Computed values

Rb2CdF2I2 (space group I4/mmm, tetragonal), -1% (001) biaxial strain / mBJ / computed Eg^dir 4.217 eV
Si7Ge (space group I-42m) / r2SCAN / computed Eg^dir 0.881 eV
Au3VSe4 (space group P-43m, cubic) / DSH / computed Eg^dir 1.862 eV
indium niobate (space group Pnc2, orthorhombic), +2.4% (001) biaxial strain / DD-r2SCANH / computed Eg^dir 5.344 eV
monoclinic HfO2 (space group P21/c) / RS-DDH / computed Eg^dir 6.193 eV; vs lab value: smallest direct gap 5.61 eV (monoclinic, powder, 300 K, diffuse reflectance)
silicon carbide (space group P42/mnm, tetragonal), +0.8% (001) biaxial strain / HSE06 / computed Eg^dir 4.077 eV; vs lab value: unstrained SiC (3C, F-43m): smallest direct gap 6.0 eV (298 K)
Li2CuSb (space group F-43m, cubic), constrained to the Li2PtSb lattice / rev-vdW-DF2 / computed Eg^dir 0.659 eV
NaLiIn2Te4 (space group I-4, tetragonal) / PBEsol / computed Eg^dir 1.385 eV
GaAl2N3 (space group Imm2, orthorhombic), under biaxial strain of +2% in the (001) plane, other dimensions fixed / DD-r2SCANH / computed Eg^dir 4.938 eV; vs lab value: GaAl2N3 (alloy, P63mc): band gap 4.87 eV (film, optical transmittance and reflectance)
wurtzite AlP (space group P63mc), at 6 GPa / HSE06 / computed Eg^dir 3.458 eV; vs lab value: AlP (cubic, F-43m) at ambient pressure: smallest direct gap 3.6 eV (4.2 K, at Γ point)
NaZnSH (space group R-3m, rhombohedral) / HSE06 / computed Eg^dir 3.990 eV
gallium nitride, +1% (10-10) biaxial strain / PBE0 / computed Eg^dir 3.742 eV / strain energy Es 2.813 meV/atom / average of the two in-plane principal stresses (tension taken as positive) 4.012 GPa; vs lab value: unstrained GaN (wurtzite, P63mc): band gap 3.3 eV